Simulation summary

Calculations on the Sr-Pd-Ni compound SrPdNi₄ (P6̄m2) with HSE12s yield a calculated band gap of 0.0 eV.
With HSE06, we obtain for FrKCl2 (R-3m) an E_form of -2.0 eV atom⁻¹.
With r2SCAN, we obtain for the scandium indium aluminum nitride Sc₄In₂AlN₇ (R3m) a cell volume per atom of 11 A^3/atom.
Calculations on the scandium copper oxide ScCuO₂ (P4̄2₁m) with MACE-MPA-0 (machine-learned potential) yield a lowest optical phonon frequency at Γ (imaginary shown as negative) of 51.69 cm⁻¹.
Calculations on the potassium palladium sulfide K₂PdS₂ (Cmc2₁) with r2SCAN yield a length of lattice vector a of 3.625 Å, a lattice parameter b of 11.57 Å, a c of 11.88 Å, a density of 3.317 g/cm³ and a mean nearest-neighbour (NN) spacing of 2.701 Å.
With HSE06, we obtain for the cesium hafnium chloride Cs₂HfCl₆ (Fm3̄m) a length of lattice vector a of 10.67 Å, a density of 3.588 g/cm³ and a mean nearest-neighbour (NN) spacing of 2.751 Å. In experiments on Cs2HfCl6 (Fm-3m), a = 10.421 Å (300 K, powder X-ray diffraction) and the density is 3.9 g/cm³ (single crystal).
With PBEsol, we obtain for K2Mg2PAs (P4mm) an electron band mass of 0.17 m_e.
Calculations on the V-Rh compound VRh (Pm3̄m) with BLYP yield an electronic DOS in a window of about ±0.2 eV centered on the Fermi energy of 1.621 states/eV per atom, a Fermi-surface average of v_F of 2.722 10⁵ m/s, a spin polarization around the Fermi energy of 60.69 % and a maximum spin magnetic moment on a single atom of 1.377 μ_B.
Calculations on HfGeO4 (Cmmm) (+3% biaxial strain in the (001) plane) with WC yield a cell volume per atom of 12 A^3/atom. When unstrained HfGeO4 (I41/a) is measured, the volume is 10.34 Å³/atom (diffraction).
Calculations on ordered W₀.₅Mo₀.₅O₃ (R3m) (4 GPa) with HSE06 yield a cell volume per atom of 14 A^3/atom.
With r2SCAN+D3(BJ), we obtain for GeHgRb₂Se₄ (I4̄) a calculated band gap of 1.5 eV.
With PBEsol+U+SOC, we obtain for the barium platinum tin silicide BaPtSn₂Si (I4mm) a calculated band gap of 0.0 eV.